Q: What does PET-OMat-S (machine-learned potential) give for ZrIr7 (Fm-3m, no. 225)?
A: The isotropic shear modulus μ (Hill approximation) is 177.4 GPa, the VRH-averaged elastic modulus E is 442.4 GPa, the C11 is 465.8 GPa, the C12 is 204.2 GPa, the C44 is 217.6 GPa and the ν (Hill average) is 0.247.

Task: estimate the vdW-DF2 result for ZnN6 (C2) (at 2 GPa).
Answer: calculated energy gap 3.22 eV

Q: What does DFT-r2SCAN give for Gd2Mn2O7 (C2/m, no. 12) (-1.2% [100] uniaxial strain)?
A: The total magnetic moment per atom is 1.82 μB per atom.

When unstrained CaMn2Sb2 (trigonal CaAl2Si2-type, P-3m1) is measured, the ordered moment is 2.8 μB (for Mn, neutron diffraction).
Task: estimate the N12 result for CaMn2Sb2 (P-3m1) (on the lattice of CaMn2Bi2) (remark: doubtful: it relaxed to a cell whose proportions differ from the given one's by over 8%).
Answer: density of states N(E) averaged over approximately E_F ± 0.2 eV 1.204 states/eV per atom, spin polarization ratio near the Fermi energy -33.17 % and maximum atom-resolved spin moment 2.791 μB